{"formula": "TaNbC₂", "sg": "Pmm2", "xc": "GGA-PBE", "volume [Å³ per atom]": 12}
{"formula": "W2Se3Te", "sg": "P3m1", "case": "neutral Te vacancy, 24-atom cell", "xc": "HSE06@PBE", "calculated widest gap near the Fermi level [eV]": 1.109, "calculated gap between filled and empty levels [eV]": 1.109}
{"formula": "TiSiC₂", "sg": "P6₃mc", "case": "neutral C monovacancy (V_C) (next to 3 Si and 1 Ti), 32-atom simulation cell, with respect to the elemental phases", "xc": "LDA", "remark": "doubtful: it includes the strain energy of another functional's geometry", "formation energy [eV]": 2.0}
{"formula": "gamma-diindium trisulfide", "sg": "P3̄m1", "case": "atomically thin sheet, 3-layer slab", "xc": "PBE+D3(BJ)", "mean distance to the nearest neighbour [Å]": 2.581, "height between the outermost atoms [Å]": 23.94, "mean spacing of the layers [Å]": 8.951}
{"formula": "Al₃In", "sg": "I4/mmm", "case": "neutral In monovacancy (V_In), cell size N_atoms = 36", "xc": "GGA-PBE", "mean outward shift of the defect site's first shell of neighbours [Å]": -0.135, "largest shift of a host atom [Å]": 0.252}
{"formula": "W₃GeSi₅(010) slab", "sg": "Fmm2", "case": "slab thickness = 6.8 Å", "xc": "optB86b-vdW", "density of states within about 0.2 eV of the Fermi level [states/eV per atom]": 0.703}
{"formula": "Sr2MgH6", "case": "(10-10) film, about 9 Å thick (on the ordered crystal's own axes), with Cl for the outermost H", "xc": "HSE06@PBE", "calculated smallest direct gap [eV]": 3.324}
{"formula": "Li₂VO₂", "sg": "C2/m", "case": "neutral vanadium monovacancy (v_V), cell size N_atoms = 30", "xc": "GGA-PBEsol", "net spin moment of the cell [μB]": 3, "largest spin moment on one atom [μB]": 2.326}
{"formula": "PbCa2F6", "sg": "P-3m1", "case": "(10-10) surface, 10.3 Å film", "xc": "PBEsol+D3(BJ)", "electron affinity [eV]": 1.8}
{"formula": "ZrHfO₄", "sg": "I4₁/a", "xc": "PET-OMAD-S (machine-learned potential)", "volume [Å³ per atom]": 11}
{"formula": "MgCd2ZnS4", "sg": "P3m1", "xc": "r²SCAN", "calculated band gap [eV]": 2.1}
{"formula": "TaNb₂CN₂", "sg": "P3m1", "case": "substitutional Mo on the Nb site (Mo_Nb) (next to 6 N), 1-in-8 replacement", "xc": "r²SCAN", "lattice constant a [Å]": 2.973, "lattice constant c [Å]": 8.606, "mean distance from the doped site to its 6 nearest neighbours [Å]": 2.203, "change in volume per atom [%]": -0.619}
{"formula": "MoWSeTe₃", "case": "atomically thin sheet", "xc": "LDA", "remark": "doubtful", "work function [eV]": 4.7}
{"formula": "C54 titanium disilicide", "xc": "r²SCAN", "density of states within about 0.4 eV of the Fermi level [states/eV per atom]": 0.332}
{"formula": "VNbO₄(100) slab", "sg": "Imm2", "case": "slab thickness = 4.0 Å", "xc": "GGA-PBE", "ionization potential [eV]": 4.2}
{"formula": "W₂S₃Se", "sg": "P3m1", "case": "neutral S self-interstitial (Sᵢ), cell size N_atoms = 24", "xc": "rev-vdW-DF2", "calculated widest gap near the Fermi level [eV]": 0.312, "calculated gap between filled and empty levels [eV]": 0.312}
{"formula": "LaAg₂(110) slab", "sg": "Imma", "case": "slab thickness = 6.0 Å", "xc": "GGA-PBEsol", "work function [eV]": 3.4}
{"formula": "In2SeS", "sg": "R3m", "case": "sheet, 1 layer", "xc": "PBE+D3(BJ)", "remark": "doubtful", "electron affinity [eV]": 4.3}
{"formula": "2H-gallium(III) antimonide(101̄0) slab", "case": "slab thickness = 7.5 Å", "xc": "HSE06@PBE", "calculated band gap [eV]": 1.1, "measured": "GaSb (P63mc): band gap 0.84 eV (nanostructure, monochromated valence EELS onset)"}
{"formula": "InAl₃N₄", "sg": "P3m1", "xc": "HSE06@PBE", "calculated band gap [eV]": 2.6}
{"formula": "ZrTi₅N₆", "sg": "C2/m", "xc": "GGA-PBEsol", "density of states within about 0.4 eV of the Fermi level [states/eV per atom]": 0.397}
{"formula": "Pt₃NiSi₄", "sg": "Pm", "xc": "PET-OMat-S (machine-learned potential)", "shear modulus (Hill average) [GPa]": 64.29, "Young's modulus (Hill average) [GPa]": 171.3, "Poisson's ratio (Hill average)": 0.332}
{"formula": "TaGe2", "sg": "P6222", "case": "(0001) surface, 4.5 Å film", "xc": "GGA-PBE", "remark": "doubtful: it includes the strain energy of another functional's geometry", "surface energy [J/m²]": 1.5}
{"formula": "Ag₆InSn", "sg": "P4/mmm", "case": "neutral Ag monovacancy (V_Ag) (next to 8 Ag and 4 In), 32-atom simulation cell, with respect to the elemental phases", "xc": "GGA-PBE", "remark": "doubtful", "formation energy [eV]": 0.6}
{"formula": "Ta₂O₅ (ditantalum pentoxide)", "sg": "Cmmm", "xc": "GGA-PBE", "remark": "doubtful: it includes the strain energy of another functional's geometry", "formation energy [eV per atom]": -2.8, "measured": "Ta2O5 (β): formation enthalpy -489 kcal/mol (powder, 298.15 K, combustion bomb calorimetry)"}
{"formula": "hexagonal close-packed aluminium(101̄0) slab", "case": "slab thickness = 9.8 Å", "xc": "CHGNet 0.3.0 (machine-learned potential)", "surface energy [J/m²]": 0.4, "measured": "Al (Fm-3m): mean surface energy 0.98 J/m² (solid-vapor surface)"}
{"formula": "MgSi", "sg": "P1̄", "xc": "RPBE", "calculated band gap [eV]": 0.0}
{"formula": "Sn₂SSe", "sg": "Pmc2₁", "case": "atomically thin sheet, 2-layer slab", "xc": "r²SCAN", "remark": "doubtful", "ionization potential [eV]": 4.6}
{"formula": "AgO₄I(100) slab", "sg": "I4̄2m", "case": "slab thickness = 13.0 Å", "xc": "PBE+D3", "ionization potential [eV]": 6.5}
{"formula": "CaCl₂ (calcium dichloride)", "case": "(111) thin film, about 8 Å thick, with bromine in place of the outermost chlorine", "xc": "PBE+D3", "ionization potential [eV]": 7.4}
{"formula": "Ba₂Ta₂O₇", "sg": "Imma", "case": "neutral Ba monovacancy (V_Ba) (4-fold site), 44-atom simulation cell, with respect to the elemental phases", "xc": "GGA-PBE", "formation energy [eV]": 8.0}
{"formula": "Ba₂AlSb", "sg": "Amm2", "xc": "PET-OMat-S (machine-learned potential)", "shear modulus (Hill average) [GPa]": 15.28, "Young's modulus (Hill average) [GPa]": 38.78, "Poisson's ratio (Hill average)": 0.269, "longitudinal speed of sound in a polycrystal [km/s]": 3.241, "transverse speed of sound in a polycrystal [km/s]": 1.823, "elastic Debye temperature [K]": 179.3}